{"formula": "TiOF", "sg": "R3̄m, #166", "xc": "SCAN", "net magnetic moment μ [μ_B/atom]": 0.3}
{"formula": "cubic GaAs", "case": "(001) plane strained biaxially by +1%", "xc": "bond-order (force field)", "volume [A^3/atom]": 23, "experimental value": "unstrained GaAs (F-43m): volume 22.59 Å³/atom (diffraction)"}
{"formula": "Ru3RhN", "sg": "Pm-3m", "xc": "DFT (LDA)", "lowest zone-center optical phonon frequency (negative if imaginary) [cm^-1]": -173.6}
{"formula": "ordered Cd₀.₈Hg₀.₂Se", "sg": "R3m, #160", "xc": "PET-OMat-S (machine-learned potential)", "elastic tensor component C44 [GPa]": 12.87}
{"formula": "AlTaO₄", "sg": "Pbcn, #60", "case": "(010) plane strained biaxially by +0.8%", "xc": "MACE-MPA-0 (machine-learned potential)", "volume [A^3/atom]": 10, "experimental value": "unstrained AlTaO4 (Pbcn): volume 10.06 Å³/atom (diffraction)"}
{"formula": "SnSi7", "sg": "Pm", "case": "-0.75% biaxial strain in the (100) plane", "xc": "GFN1-xTB (tight binding)", "volume [A^3/atom]": 23}
{"formula": "BaZrAl₄Ge₄", "sg": "P2/m, #10", "case": "(001) plane strained biaxially by -0.5%", "xc": "DFT-PBE", "electronic density of states near the Fermi level (within about 0.2 eV) [states/eV per atom]": 0.423, "average in-plane stress (tensile positive) [GPa]": -0.434}
{"formula": "ZnGeO3", "sg": "C2/c", "case": "+2.4% uniaxial strain along [001]", "xc": "DFT-PBE", "computed band gap E_g [eV]": 2.1}
{"formula": "Eu2SeTe", "sg": "R-3m", "xc": "SevenNet-l3i5 (machine-learned potential)", "incompressibility [GPa]": 29}
{"formula": "CaRuO₃", "sg": "I4/mcm, #140", "xc": "DFT-PBE", "formation enthalpy [eV per atom]": -1.8}
{"formula": "CuZnCl₄", "sg": "P4̄m2, #115", "case": "(001) plane strained biaxially by -2.25%", "xc": "PBE+D3(BJ)", "out-of-plane strain normal to (001) [%]": 2.971}
{"formula": "ZrSiC₂", "sg": "P3m1, #156", "xc": "revTPSS", "effective mass of electrons [mₑ]": 0.53}
{"formula": "ordered CsSnCl₁.₅Br₁.₅", "sg": "P4̄m2, #115", "xc": "MACE-MPA-0 (machine-learned potential)", "lowest zone-center optical phonon frequency (negative if imaginary) [cm^-1]": -92.44}
{"formula": "SrCaVO4", "sg": "I4mm", "case": "-0.8% uniaxial strain along [001]", "xc": "DFT-PBEsol", "cell parameter a [Å]": 3.748, "lattice constant c [Å]": 12.17, "ρ [g/cm³]": 4.714, "average nearest-neighbor distance [Å]": 2.033, "shortest Sr–neighbor distance in the first coordination shell [Å]": 2.352, "longest Sr–X distance (X = first-shell neighbor) [Å]": 2.659}
{"formula": "ordered Cd₀.₅Zn₀.₅Sb₂", "sg": "F222, #22", "xc": "DFT-PBEsol", "remark": "doubtful", "electronic density of states near the Fermi level (within about 0.2 eV) [states/eV per atom]": 0.057}
{"formula": "Ti₂N₂O", "sg": "Cmc2₁, #36", "xc": "rSCAN", "volume [A^3/atom]": 16}